First-principles data

PET-OMat-S (machine-learned potential) gives Y4Ir3Au (P4/mmm) a GH of 36.84 GPa, an E_Hill of 99.70 GPa, an elastic constant C11 of 141.7 GPa, an elastic constant C12 of 111.0 GPa, an elastic constant C13 of 85.34 GPa and an elastic constant C33 of 170.4 GPa.

As measured, GaS (hexagonal, P63/mmc) has a Debye temperature of 215 K. DFT-LDA gives GaS (Pnnm) a polycrystalline shear wave velocity of 2.749 km/s and a Debye temperature derived from elastic moduli of 338.9 K.

Experimentally, unstrained MnGa2Se4 (I-4) has a band gap of 2.5 eV (single crystal, 298 K, optical absorption edge). DFT (PBEsol) gives defect chalcopyrite MnGa2Se4 (-0.5% uniaxial strain along [001]) a calculated band-gap energy of 0.60 eV.

In the lab, YCo5 (P6/mmm) shows an ordered moment of 1.72 μB (for Co, polarized neutron diffraction). DFT-LDA predicts that CaCu5-type YCo5 has a D(E) averaged from about 0.2 eV below to about 0.2 eV above EF of 1.727 states/eV per atom, a spin polarization near EF of -65.23 % and a maximum local spin moment of 1.374 μ_B.

rVV10 predicts that C7H7NO2Se4 (P2_1/c) has a K0 of 16 GPa.

DFT (PBEsol) gives NbPd2 (Immm) (+1.2% biaxial strain in the (001) plane) an atomic volume of 15.5 Å3/atom.

DFT (PBEsol) gives Ge6Se5Te (C2/m) a ΔEf of -0.21 eV/atom.

DFT (r2SCAN) predicts that Ti3O (R32) (at 4 GPa) has a volumetric strain of -2.289 %.

GLLB-SC predicts that Bi3AsS3Te3 (Pm) has a calculated band-gap energy of 0.72 eV.

DFT (r2SCAN) gives rhombohedral BiFeO3 (R3c) (-2% biaxial strain in the (11-20) plane) a conduction-band effective mass of 2.94 m_0.

When TiPd (Pm-3m) is measured, the volume is 16.08 Å³/atom (diffraction). hybrid DFT (HSE06) gives B19 TiPd an atomic volume of 15.4 Å3/atom.

r2SCAN+rVV10+SOC predicts that ZrSnPt3Se10 (P3m1) (+1.6% biaxial strain in the (0001) plane) has a D(E) averaged from about 0.4 eV below to about 0.4 eV above EF of 0.175 states/eV per atom.